rev-vdW-DF2 run on ordered Sb₂Se₁.₅Te₁.₅ in P-1, No. 2 finished: lattice constant a = 4.189 Å, lattice constant b = 7.265 Å, lattice constant c = 10.14 Å
r²SCAN run on VNbTaN₃ in Amm2, No. 38 finished: lattice constant a = 2.814 Å, lattice constant b = 2.897 Å, lattice constant c = 14.92 Å
PBE run on nonacobalt octasulfide (Co₉S₈) in I4/mmm, No. 139, substitutional Fe on the Co site (7-fold site), 1 out of 18 (remark: doubtful) finished: lattice constant a = 6.923 Å, lattice constant c = 9.791 Å, mean distance from the doped site to its 7 nearest neighbours = 2.292 Å, change in volume per atom = -0.020 %
PBEsol run on ordered Cd₀.₅Zn₀.₅O in P3m1, No. 156, substitutional Cl on the O site (next to 1 Cd and 3 Zn), 1 out of 18 finished: lattice constant a = 3.431 Å, lattice constant c = 5.669 Å, mean distance from the doped site to its 4 nearest neighbours = 2.541 Å, change in volume per atom = 3.649 %
r²SCAN+D3(BJ) run on 1T-tantalum disulfide in P-3m1, No. 164, substitutional Br on the S site, 1 out of 18 finished: lattice constant a = 3.381 Å, lattice constant c = 5.993 Å, mean distance from the doped site to its 3 nearest neighbours = 2.754 Å, change in volume per atom = 2.225 %
r²SCAN run on LiRh2As in Fm-3m finished: lattice constant a = 5.884 Å, density = 9.380 g/cm³, mean distance to the nearest neighbour = 2.548 Å, shortest distance between two atoms = 2.548 Å
PBE run on ordered SnS₁.₅Se₀.₅ in Ima2, No. 46 finished: lattice constant a = 7.617 Å, lattice constant b = 10.65 Å, lattice constant c = 7.487 Å
PBEsol run on lanthanum oxide (La₂O₃) in P-3m1, No. 164, with -1% equibiaxial strain applied parallel to (0001) finished: lattice constant a = 3.866 Å, lattice constant c = 6.114 Å; vs measured: unstrained La2O3 (hexagonal, P-3m1): a = 3.938, c = 6.136 Å (precipitate in Ti alloy)
PBE run on α-silicon nitride in P31c, No. 159, substitutional C on the N site (site 2 of 4), 1 out of 16 finished: lattice constant a = 7.923 Å, lattice constant c = 5.615 Å, mean distance from the doped site to its 3 nearest neighbours = 1.825 Å, change in volume per atom = 1.127 %
PBEsol run on Co₃MgO₄ in P2/m, No. 10 finished: lattice constant a = 3.028 Å, lattice constant b = 2.863 Å, lattice constant c = 8.284 Å
PBE run on LaAgPbSb in P4/nmm, Cd substituting for Ag, 1 in 8 finished: lattice constant a = 4.664 Å, lattice constant c = 10.18 Å, mean distance from the doped site to its 12 nearest neighbours = 3.270 Å, change in volume per atom = 0.427 %
PBE run on coesite (silica) finished: lattice constant a = 7.263 Å, lattice constant b = 12.54 Å, lattice constant c = 7.248 Å; vs measured: a = 7.143, c = 12.36 Å (coesite, 296 K, monoclinic setting with gamma = 120 deg, X-ray diffraction, on the paper's own axes)
PBE run on OsV₆Ge in Pm-3, No. 200, substitutional As on the Ge site, 1 out of 4 finished: lattice constant a = 4.773 Å, mean distance from the doped site to its 12 nearest neighbours = 2.669 Å, change in volume per atom = -0.072 %
r²SCAN run on Hg₂Cs in Fd-3m, No. 227 finished: lattice constant a = 9.532 Å
PBEsol run on MoRu2Al in Fm-3m, Re substituting for Mo, 1 in 8 finished: lattice constant a = 6.053 Å, mean distance from the doped site to its 8 nearest neighbours = 2.619 Å, change in volume per atom = -0.099 %
PBEsol run on Al₅Ni₄Co in Cmmm, No. 65 finished: lattice constant a = 4.036 Å, lattice constant b = 20.19 Å, lattice constant c = 2.857 Å, density = 6.114 g/cm³, mean distance to the nearest neighbour = 2.465 Å, mean distance from Al to its 8 nearest neighbours = 2.473 Å
PBE run on Ga2AlB2N5 in Imm2 finished: lattice constant a = 2.912 Å, lattice constant b = 14.55 Å, lattice constant c = 4.241 Å
r²SCAN+D3(BJ) run on MoZrS₄ in P-6m2, No. 187 finished: lattice constant a = 3.362 Å, lattice constant c = 12.30 Å
PBE run on Ga₂InScO₆ in R3, No. 146, substitutional Si on the In site, 1 out of 4 finished: lattice constant a = 5.240 Å, lattice constant c = 14.04 Å, mean distance from the doped site to its 6 nearest neighbours = 1.873 Å, change in volume per atom = -1.272 %
r²SCAN+D3(BJ) run on Sn₂ZrHfS₄Se₄ in C2/m, No. 12, substitutional N on the S site (next to 2 Sn and 1 Zr), 8.33% N doping finished: lattice constant a = 12.10 Å, lattice constant b = 7.358 Å, lattice constant c = 8.683 Å, mean distance from the doped site to its 3 nearest neighbours = 2.092 Å, change in volume per atom = -1.769 %
PBEsol run on CoNi3B2 in Fmm2, Cu substituting for Ni (next to 4 B, 3 Co and 8 Ni), 8.33% Cu finished: lattice constant a = 4.202 Å, lattice constant b = 6.952 Å, lattice constant c = 6.969 Å, mean distance from the doped site to its 15 nearest neighbours = 2.454 Å, change in volume per atom = 0.462 %
PBE+D3(BJ) run on ordered In₀.₇₅Ga₀.₂₅Se in P3m1, No. 156, substitutional P on the Se site (site 2 of 4), 1 out of 16 finished: lattice constant a = 3.979 Å, lattice constant c = 16.35 Å, mean distance from the doped site to its 3 nearest neighbours = 2.505 Å, change in volume per atom = -1.134 %
PBEsol run on Sn₆InAu₅ in C2/m, No. 12, substitutional Pb on the Sn site (next to 6 Au), 8.33% Pb doping finished: lattice constant a = 23.10 Å, lattice constant b = 4.426 Å, lattice constant c = 5.558 Å, mean distance from the doped site to its 6 nearest neighbours = 2.962 Å, change in volume per atom = 0.829 %
PBE run on beta-FeB in Pnma finished: lattice constant a = 5.409 Å, lattice constant b = 2.946 Å, lattice constant c = 3.991 Å; vs measured: a = 5.505 Å (powder XRD, on the paper's own axes)